First-principles data

We ran PBEsol+D3(BJ) on rock-salt magnesium sulfide (space group Fm-3m, no. 225) and found that its average volume per atom is 17.0 A^3/atom. When MgS (Fm-3m) is measured, the volume is 17.61 Å³/atom (diffraction).

We ran DFT (r2SCAN) on Mo1 Ru1 (space group P-6m2, no. 187) and found that its average volume per atom is 14.6 A^3/atom.

We ran DFT (r2SCAN) on lanthanum aluminum germanide (space group I41md, no. 109) and found that its average volume per atom is 23.6 A^3/atom. In the lab, it shows a volume of 23.23 Å³/atom (diffraction).

We ran PBEsol+D3 on zinc-blende ZnS (space group F-43m) (-1% biaxial strain in the (001) plane) and found that its average volume per atom is 18.9 A^3/atom. In experiments on unstrained ZnS (F-43m), the volume is 20.51 Å³/atom (diffraction).

We ran PET-OMAD-S (machine-learned potential) on wurtzite aluminum phosphide and found that its average volume per atom is 20.5 A^3/atom.

When tetragonal germania is calculated with rigid-ion Morse (force field), the average volume per atom is 9.4 A^3/atom. When it is measured, the volume is 9.26 Å³/atom (diffraction).

When B2 rhodium aluminide (space group Pm-3m, no. 221) (-1% [111] uniaxial strain) is calculated with PET-OMAD-S (machine-learned potential), the average volume per atom is 13.0 A^3/atom.

We ran DFT (PBEsol) on CuAl2 (space group P-3m1) and found that its average volume per atom is 14.3 A^3/atom. When CuAl2 (I4/mcm) is measured, the volume is 14.96 Å³/atom (diffraction).

We ran PET-MAD-S 1.6 (machine-learned potential) on Al4P3N (space group R3m) and found that its average volume per atom is 17.8 A^3/atom.

When LaCu2Si2 (space group I4/mmm) is calculated with DFT (PBEsol), the average volume per atom is 16.6 A^3/atom.

We ran DFT (r2SCAN) on C1 N1 V1 W1 (space group R3m, no. 160) and found that its average volume per atom is 9.8 A^3/atom.

When GaBAs2 (space group R3m) (-1.5% biaxial strain in the (0001) plane) is calculated with DFT (PBEsol), the average volume per atom is 17.5 A^3/atom.

When As2 Li2 Mg1 Zn1 (space group P-4m2, no. 115) is calculated with PBEsol+D3, the average volume per atom is 18.0 A^3/atom.

When perovskite KTO (-1.5% [001] uniaxial strain) is calculated with rVV10, the average volume per atom is 12.9 A^3/atom. Experiment gives unstrained KTaO3 (Pm-3m) a volume of 12.69 Å³/atom (298 K, diffraction).

When β-lead(II) fluoride (at a pressure of 5 GPa) is calculated with DFT (PBE), the average volume per atom is 16.7 A^3/atom. When PbF2 (Fm-3m) at ambient pressure is measured, the volume is 17.38 Å³/atom (diffraction).

When ordered Ge0.5Si0.5C (space group R3m, no. 160) (+3% (0001) biaxial strain) is calculated with DFT (PBEsol), the average volume per atom is 12.2 A^3/atom.

We ran Vashishta (force field) on ZB indium phosphide (-1.5% [001] uniaxial strain) and found that its average volume per atom is 25.2 A^3/atom. When unstrained InP (F-43m) is measured, the volume is 25.03 Å³/atom (diffraction).

We ran SevenNet-l3i5+D3(BJ) (machine-learned potential) on RbO3I (space group R3m) and found that its average volume per atom is 18.8 A^3/atom. As measured, RbO3I (Pm-3m) has a volume of 18.47 Å³/atom (diffraction).

When ordered Ta0.5Nb0.5W (space group P4/mmm, no. 123) is calculated with DFT (r2SCAN), the average volume per atom is 16.8 A^3/atom.

When C (space group R-3m) (-1% biaxial strain in the (0001) plane) is calculated with GFN1-xTB (tight binding), the average volume per atom is 8.5 A^3/atom. As measured, unstrained C (Fd-3m) has a volume of 5.67 Å³/atom (283 K, diffraction).

We ran DFT (r2SCAN) on O3 Pd1 Sr2 (space group Immm, no. 71) and found that its average volume per atom is 15.1 A^3/atom. In experiments on O3 Pd1 Sr2 (Immm), the volume is 15.10 Å³/atom (diffraction).

We ran DFT (r2SCAN) on gamma-TiCu (-3.6% (110) biaxial strain) and found that its average volume per atom is 13.4 A^3/atom. When unstrained TiCu (P4/nmm) is measured, the volume is 14.22 Å³/atom (diffraction).

We ran DFT (PBE) on rock-salt calcium sulfide (space group Fm-3m, no. 225) and found that its average volume per atom is 23.4 A^3/atom. In the lab, it shows a volume of 23.03 Å³/atom (diffraction).

We ran PET-OMat-S (machine-learned potential) on alpha-germanium telluride (space group R3m, no. 160) (+0.75% (0001) biaxial strain) and found that its average volume per atom is 28.5 A^3/atom. Experiment gives unstrained GeTe (Fm-3m) a volume of 26.81 Å³/atom (diffraction).

When hcp magnesium (at a pressure of 0.5 GPa) is calculated with PET-OMAD-S (machine-learned potential), the average volume per atom is 22.1 A^3/atom. Experimentally, Mg (P63/mmc) at ambient pressure has a volume of 23.24 Å³/atom (diffraction).

When Al2 In1 N4 Sc1 (space group R3m, no. 160) is calculated with RPBE, the average volume per atom is 10.6 A^3/atom.

When Mg3 Pb1 S4 (space group Pm-3m, no. 221) is calculated with DFT (PBEsol), the average volume per atom is 20.0 A^3/atom.

We ran DFT (PBE) on La1 Pb2 Sn1 (space group P4/mmm, no. 123) and found that its average volume per atom is 29.8 A^3/atom.

When FeSi-type RuSi (space group P213) is calculated with DFT-LDA, the average volume per atom is 12.7 A^3/atom.

When CaC2-type barium peroxide (-2.4% (001) biaxial strain) is calculated with vdW-DF2, the average volume per atom is 17.6 A^3/atom. In the lab, unstrained BaO2 (I4/mmm) shows a volume of 16.52 Å³/atom (diffraction).

We ran DFT (r2SCAN) on Cd2 Se1 Te2 Zn1 (space group I-4m2, no. 119) and found that its average volume per atom is 30.9 A^3/atom.

We ran PET-MAD-S 1.6 (machine-learned potential) on Na3OCl (space group Pm-3m) (+1.5% biaxial strain in the (001) plane) and found that its average volume per atom is 18.2 A^3/atom. Experimentally, unstrained Na3OCl (Pm-3m) has a volume of 18.18 Å³/atom (diffraction).